formula, symmetry, functional, remark, result, lab value
Tl4AgNb3O14, R-3m, HSE06, -, theoretical lowest direct bandgap 1.65 eV; theoretical E_g (with SOC) 1.18 eV, -
MgO4Rb2Sn, No. 82, HSE06, -, theoretical lowest direct bandgap 4.36 eV; ρ_calc 4.27 g cm⁻³; E_hull (compound itself excluded from the hull) 35 meV per atom, -
Cs2H52Mg25, No. 121, HSE06, -, theoretical lowest direct bandgap 4.53 eV, -
benitoite-type BaO9Si4, -, HSE06, -, theoretical lowest direct bandgap 6.40 eV, -
CsF2O5TaW, No. 8, HSE06, -, theoretical lowest direct bandgap 4.26 eV, -
CuNbO3, C2/m, HSE06, -, theoretical lowest direct bandgap 2.28 eV, "smallest direct gap = 2.09 eV (powder, diffuse reflectance)"
CdS4Sc2 thiospinel, -, HSE06, -, theoretical lowest direct bandgap 1.96 eV; theoretical E_g (with SOC) 1.93 eV, band gap = 2.3 eV (spinel)
O4PaPr, No. 141, HSE06, 4f levels left out, theoretical lowest direct bandgap 4.58 eV, -